{"formula": "NaLiZn₂P₂", "sg": "P6₃mc, no. 186", "xc": "DFT-HSE06", "theoretical min. direct gap [eV]": 1.73}
{"formula": "In(NH₃)₂HF₂", "sg": "C2/m, no. 12", "xc": "HSE06+D3", "theoretical min. direct gap [eV]": 6.14, "crystal density [g cm⁻³]": 2.84, "formation energy ΔE_cp relative to the most competing phases [meV atom⁻¹]": 76}
{"formula": "AgAlSiTe₄", "sg": "I-4, no. 82", "xc": "DFT-HSE06", "theoretical min. direct gap [eV]": 2.33}
{"formula": "CsCaICl₂", "sg": "Cmcm, no. 63", "xc": "r2SCAN+rVV10", "theoretical min. direct gap [eV]": 4.16}
{"formula": "CrSeI", "sg": "P4₂/mmc, no. 131", "xc": "DFT-HSE06", "theoretical min. direct gap [eV]": 0.54}
{"formula": "GeAsTe₂I", "sg": "P3m1, no. 156", "xc": "DFT-HSE06", "theoretical min. direct gap [eV]": 0.97}
{"formula": "RbAuTe₂", "sg": "P4/mbm, no. 127", "xc": "DFT-HSE06", "theoretical min. direct gap [eV]": 1.71}
{"formula": "monoclinic lithium indium chloride", "xc": "DFT-HSE06", "theoretical min. direct gap [eV]": 4.92}
{"formula": "Ba3AgCuO5", "sg": "C2/c", "xc": "DFT-HSE06", "theoretical min. direct gap [eV]": 1.61}
{"formula": "PbPtI₆", "sg": "C2/c, no. 15", "xc": "DFT-HSE06", "theoretical min. direct gap [eV]": 1.56}
{"formula": "LiRaCl₃", "sg": "Pm-3m, no. 221", "xc": "DFT-HSE06", "theoretical min. direct gap [eV]": 6.00}
{"formula": "SiPBr", "sg": "Pmn2₁, no. 31", "xc": "DFT-HSE06", "theoretical min. direct gap [eV]": 2.79}
{"formula": "indium selenide chloride (InSeCl)", "sg": "R3m, no. 160", "xc": "HSE06+D3", "theoretical min. direct gap [eV]": 2.56, "crystal density [g cm⁻³]": 4.95, "formation energy ΔE_cp relative to the most competing phases [meV atom⁻¹]": 51, "experimental value": "InSeCl (CdCl2 type, R-3m): density 4.52 g/cm³ (experimental density, not X-ray)"}
{"formula": "BST50 (BaSrTi₂O₆)", "sg": "Pmm2, no. 25", "xc": "DFT-r2SCAN", "theoretical min. direct gap [eV]": 2.68, "experimental value": "BaSrTi2O6 (alloy, Pm-3m): smallest direct gap 3.96 eV (film, optical transmittance)"}
{"formula": "potassium hexachloroplumbate (K₂PbCl₆)", "sg": "P-31m, no. 162", "xc": "DFT-HSE06", "theoretical min. direct gap [eV]": 2.79}
{"formula": "Na₂LiCu₃Se₃", "sg": "Imm2, no. 44", "xc": "DFT-HSE06", "theoretical min. direct gap [eV]": 1.15, "crystal density [g cm⁻³]": 4.83}